- YCa3 (P4/nmm, No. 129), neutral calcium vacancy (VCa) (site 2 of 3), supercell size: 32 atoms: DFT (r2SCAN) D(E) averaged from about 0.4 eV below to about 0.4 eV above EF 1.209 states/eV per atom
- Ca4AuGa3 (Pmm2): DFT (PBEsol) D(E) averaged from about 0.4 eV below to about 0.4 eV above EF 0.644 states/eV per atom
- NiRu2Nb (P4/mmm, No. 123), titanium atom occupying a niobium lattice site (TiNb), 1 out of 8: optPBE-vdW D(E) averaged from about 0.4 eV below to about 0.4 eV above EF 0.869 states/eV per atom
- Co10HfLa (Pmmm, No. 47): r2SCAN+rVV10 D(E) averaged from about 0.4 eV below to about 0.4 eV above EF 0.898 states/eV per atom, spin polarization near EF -61.96 %, largest local magnetic moment (spin contribution) 1.821 μ_B
- HfCuGaAl (Pmmm): N12 D(E) averaged from about 0.4 eV below to about 0.4 eV above EF 0.351 states/eV per atom
- Zr2Y3N4 (P-3m1, No. 164), tin atom occupying a zirconium lattice site (SnZr), 1 out of 8: MS-PBEl D(E) averaged from about 0.4 eV below to about 0.4 eV above EF 0.388 states/eV per atom
- Ti3Ge (Pm-3n, No. 223), gallium atom occupying a germanium lattice site (GaGe), 1 out of 8: DFT (r2SCAN) D(E) averaged from about 0.4 eV below to about 0.4 eV above EF 1.320 states/eV per atom
- rock salt BiPu: DFT (r2SCAN) (remark: not the ground state) D(E) averaged from about 0.4 eV below to about 0.4 eV above EF 1.918 states/eV per atom, spin polarization near EF 88.25 %, largest local magnetic moment (spin contribution) 5.073 μ_B; vs experiment: ordered moment 0.5 μB (for Pu)
- TiHfN2 (P63/mmc, No. 194), neutral hafnium vacancy (VHf), supercell size: 32 atoms: DFT (PBEsol) D(E) averaged from about 0.4 eV below to about 0.4 eV above EF 0.323 states/eV per atom
- rock salt CdSe, cobalt atom occupying a cadmium lattice site (CoCd), 1 out of 16: DFT (PBEsol) D(E) averaged from about 0.4 eV below to about 0.4 eV above EF 0.167 states/eV per atom
- CoTi (Pnma, No. 62): DFT (LDA) D(E) averaged from about 0.4 eV below to about 0.4 eV above EF 0.872 states/eV per atom
- 2H-NbSe2 (P63/mmc, No. 194): optB88-vdW D(E) averaged from about 0.4 eV below to about 0.4 eV above EF 0.746 states/eV per atom
- Hf3MgN4 (Pm-3m, No. 221): SCAN D(E) averaged from about 0.4 eV below to about 0.4 eV above EF 0.165 states/eV per atom
- IrTa (I41/amd, No. 141), niobium atom occupying a tantalum lattice site (NbTa), 1 out of 18: r2SCAN+rVV10 D(E) averaged from about 0.4 eV below to about 0.4 eV above EF 0.523 states/eV per atom
- Mo2C (P-31m, No. 162): HISS D(E) averaged from about 0.4 eV below to about 0.4 eV above EF 0.469 states/eV per atom
- AlMoV6 (Amm2, No. 38), gallium atom occupying an aluminum lattice site (Ga_{Al}), 1 out of 4: DFT (r2SCAN) D(E) averaged from about 0.4 eV below to about 0.4 eV above EF 1.061 states/eV per atom
- Mo3SnS6Se2 (P3m1), As substituting for S (site 2 of 6), 1 in 18: DFT (LDA) D(E) averaged from about 0.4 eV below to about 0.4 eV above EF 0.156 states/eV per atom
- Sn3Pt2 (P63/mmc, No. 194), scandium atom occupying a tin lattice site (ScSn) (10-fold site), 16.7% Sc doping: HSE12s D(E) averaged from about 0.4 eV below to about 0.4 eV above EF 0.236 states/eV per atom
- rock salt ScN, rhenium atom occupying a scandium lattice site (ReSc), 12.5% Re doping: rMS-RPBEl (remark: doubtful: the cells may be in different spin or electronic states, so their differences needn't come from the stated change) D(E) averaged from about 0.4 eV below to about 0.4 eV above EF 0.246 states/eV per atom
- Sn3Cu4AgNi8 (Pmmm, No. 47): hybrid DFT (HSE06) D(E) averaged from about 0.4 eV below to about 0.4 eV above EF 0.285 states/eV per atom
- Co3NbTi2 (Imma, No. 74), neutral titanium antisite on the niobium site (TiNb), supercell size: 24 atoms: HSEsol D(E) averaged from about 0.4 eV below to about 0.4 eV above EF 0.415 states/eV per atom
- PdPtTe3S, nickel atom occupying a platinum lattice site (NiPt) in a sheet, 1 out of 4: rVV10 D(E) averaged from about 0.4 eV below to about 0.4 eV above EF 0.508 states/eV per atom
- TaZr3Y3N8 (R-3m, No. 166), neutral native yttrium interstitial (Y_{i}), supercell size: 60 atoms: optB88-vdW (remark: doubtful) D(E) averaged from about 0.4 eV below to about 0.4 eV above EF 0.162 states/eV per atom
- CrHf2Si2 (P4/mbm, No. 127), tungsten atom occupying a chromium lattice site (WCr), 1 out of 6: N12 D(E) averaged from about 0.4 eV below to about 0.4 eV above EF 0.512 states/eV per atom
- Ni2In2Bi (P3m1): AM05 D(E) averaged from about 0.4 eV below to about 0.4 eV above EF 0.509 states/eV per atom
- Zn4CaGe3 (P4/mmm, No. 123): optB86b-vdW D(E) averaged from about 0.4 eV below to about 0.4 eV above EF 0.209 states/eV per atom
- B11 TiAg (P4/nmm), Cd substituting for Ti, 1 in 16: HISS D(E) averaged from about 0.4 eV below to about 0.4 eV above EF 0.323 states/eV per atom
- Mn5Si3-type Y5Si3, palladium atom occupying a silicon lattice site (PdSi), 1 out of 12: r2SCAN+SOC D(E) averaged from about 0.4 eV below to about 0.4 eV above EF 0.633 states/eV per atom
- Pd12W (Im-3, No. 204): SOGGA D(E) averaged from about 0.4 eV below to about 0.4 eV above EF 1.182 states/eV per atom
- bcc Au, scandium on a lattice site (ScAu), 1 out of 32: DFT (PBEsol) D(E) averaged from about 0.4 eV below to about 0.4 eV above EF 0.278 states/eV per atom
- Rh2TiSi (I4/mmm, No. 139), neutral silicon antisite on the rhodium site (SiRh), supercell size: 32 atoms: DFT (r2SCAN) D(E) averaged from about 0.4 eV below to about 0.4 eV above EF 0.486 states/eV per atom
- Zr2Hf3Se7Te3 (P3m1, No. 156), sulfur atom occupying a selenium lattice site (SSe) (site 6 of 7), 1 out of 21: r2SCAN+D3(BJ) D(E) averaged from about 0.4 eV below to about 0.4 eV above EF 0.182 states/eV per atom